DFT results

YGa₃N₄ in Pmm2, orthorhombic; SevenNet-0 (machine-learned potential); volume 13.3 Å³/atom
Lu₂ScInN₄ in P4/mmm, tetragonal; PBEsol; volume 12.6 Å³/atom
LiYSSe in R3m, rhombohedral; MS1; volume 21.9 Å³/atom
KB3S5 in P1, -1.2% uniaxial strain along [010]; PBEsol; volume 20.3 Å³/atom
Cd₆MgS₇ in R3m, rhombohedral; PET-MAD-S 1.6 (machine-learned potential); volume 25.0 Å³/atom
calcium hexafluorozirconate (CaZrF₆) in Cmme, orthorhombic; PBEsol; volume 12.7 Å³/atom
ZrPtSSe₃ in P3m1, trigonal; rVV10; volume 23.5 Å³/atom
NbZr2SiC4 in P3m1; r²SCAN; volume 14.3 Å³/atom
Al₂ZnGeN₄ in I4̄, tetragonal; r2SCAN+D3(BJ)-ATM; volume 10.8 Å³/atom
Ga₅P₃Sb₂ in R3m, rhombohedral; HISS; volume 23.1 Å³/atom
CuGaI₄ in C2, monoclinic; PET-MAD-S 1.6 (machine-learned potential); volume 37.0 Å³/atom; vs experiment: CuGaI4 (I-4): volume 35.91 Å³/atom (diffraction)
HfZrB4 in P6/mmm; AM05; volume 9.9 Å³/atom
Cs₂GeCl₂I₂ in I4/mmm, tetragonal; PBEsol; volume 37.5 Å³/atom
RbCsO₆ in Cmmm, orthorhombic; AM05; volume 20.0 Å³/atom
Hg4Zn2SeTe5 in Cm; HISS; volume 31.5 Å³/atom
BaPt₂Li₄ in I4/mmm, tetragonal; HSE03; volume 17.6 Å³/atom
ScInPbI₆ in P312, trigonal; r2SCANh; volume 44.3 Å³/atom
YCuOSe in P4/nmm, at 5 GPa; mBEEF; volume 15.6 Å³/atom
galena (lead sulfide) in Fm3̄m, cubic; rVV10; volume 27.4 Å³/atom; vs experiment: volume 25.98 Å³/atom (200 K, diffraction)
LaZn2InGe in Imm2; PET-MAD-S 1.6 (machine-learned potential); volume 21.1 Å³/atom
Ir₆SiGe in I4̄2m, tetragonal, uniaxial strain ε = +0.75% along [001]; r2SCAN+SOC; volume 14.0 Å³/atom
PtPd₂ in P3̄m1, trigonal; HISS+SOC; volume 14.9 Å³/atom
Y2TeSe in R3m, +0.75% uniaxial strain along [11-20]; HSE12s; volume 26.3 Å³/atom
InGa₄PBi₄ in R3m, rhombohedral; r2SCAN+SOC; volume 31.1 Å³/atom